Computed values

PET-MAD-S 1.6 (machine-learned potential) run on CaIrIn2 (Cmcm) finished: volume = 22.4 A^3/atom
PET-OMat-S (machine-learned potential) run on wurtzite indium phosphide, -0.8% biaxial strain in the (10-10) plane finished: volume = 26.2 A^3/atom; vs observed: unstrained InP (F-43m): volume 25.41 Å³/atom (diffraction)
DFT (r2SCAN) run on HfMgTi2Bi2 (I4mm) finished: volume = 22.5 A^3/atom
PET-OMAD-S (machine-learned potential) run on MgPb4S4Se (R3m) finished: volume = 24.6 A^3/atom